DFT results

Within HSE06@PBE, SiCO₄ in Cmmm (under an applied pressure of 5 GPa) is found to have a theoretical Eg (direct) of 4.158 eV.
Within PBE+D3(BJ), SnSi4C5 in Imm2 (-4.5% biaxial strain in the (001) plane, other dimensions held) is found to have a theoretical VBM–CBM gap of 0.4 eV.
BaHF (barium hydride fluoride) in F4̄3m was studied in PBEsol, where its ρ equals 4.373 g/cm^3, its average nearest-neighbour interatomic distance equals 2.687 Å, its lattice constant a equals 6.206 Å and its average Ba-site bond length (8 nearest neighbors) equals 2.687 Å.
Fe₆GaSb in P6̄m2 (NM calculation) was studied in PBE, where its V/N equals 12 A^3/atom.
FeCl₂ (ferrous chloride) in C2/m (ε_biax = +3% in the (001) plane, all other strains zero) was studied in PBEsol (remark: not the ground state; doubtful), where its average DOS within approximately ±0.4 eV of the Fermi level equals 1.022 states/eV per atom.
Within r²SCAN, CsCl-type CoSi in Pm-3m (remark: doubtful: it includes the strain energy of another functional's geometry) is found to have a total energy with respect to the P213 structure of 151.4 meV atom⁻¹.
Experimentally, unstrained BaTiO3 (tetragonal perovskite) has a band gap of 3.2 eV (approximate value). rhombohedral BTO (under biaxial strain of -1.2% in the (0001) plane) was studied in GLLB-SC, where its theoretical VBM–CBM gap equals 4.5 eV.
When CsCl (Pm-3m) at ambient pressure is measured, the band gap is 8.3 eV. Within GW (G0W0@LDA), rock-salt cesium chloride in Fm3̄m (under an applied pressure of 1.5 GPa) is found to have a theoretical Eg (direct) of 7.810 eV.
Within PBEsol, IrCu in P-6m2 (+0.75% biaxial strain in the (0001) plane) is found to have a lowest q = 0 optical phonon frequency ν_opt (minus sign if imaginary) of 108.8 cm-1.
SiSn in P3̄m1 was studied in PET-OMAD-S (machine-learned potential), where its V/N equals 26 A^3/atom.
CsAsF₆ (cesium hexafluoroarsenate) in R3̄ was studied in LDA, where its effective mass of electrons equals 0.97 m0.
Within PBE, ZrCo₃B₂ in P6/mmm is found to have a ΔEf of -0.6 eV per atom.